DFT results

Cd₃In₂GeO₈ (Cm, monoclinic), -2% uniaxial strain along [100]; LDA; length of lattice vector a: 17.64 Å; unit-cell parameter b: 3.372 Å; lattice parameter c: 6.204 Å; D_calc: 6.952 g/cc; average nearest-neighbor distance ⟨dNN⟩: 2.015 Å; distance from oxygen to the closest atom in its first coordination shell: 1.766 Å
Cs₃NbAl₂C₃ (P6̄2m, hexagonal); PBE; length of lattice vector a: 6.182 Å; lattice parameter c: 6.235 Å; D_calc: 4.680 g/cc; average nearest-neighbor distance ⟨dNN⟩: 2.557 Å; distance from carbon to the closest atom in its first coordination shell: 2.045 Å; first-shell C bond distance (max.): 2.092 Å
W₂PtNi (Pmmm, orthorhombic); PBE; length of lattice vector a: 2.702 Å; unit-cell parameter b: 3.994 Å; lattice parameter c: 5.412 Å; D_calc: 17.66 g/cc; average nearest-neighbor distance ⟨dNN⟩: 2.632 Å
marcasite-type RuAs₂, at 4 GPa; PBEsol; length of lattice vector a: 5.399 Å; unit-cell parameter b: 6.131 Å; lattice parameter c: 2.937 Å; D_calc: 8.572 g/cc; average nearest-neighbor distance ⟨dNN⟩: 2.417 Å; distance from ruthenium to the closest atom in its first coordination shell: 2.417 Å; vs measured: RuAs2 (Pnnm): a = 5.41, b = 6.17 Å (on the paper's own axes); RuAs2 (anduoite (marcasite type), Pnnm) at ambient pressure: density = 8.25 g/cm³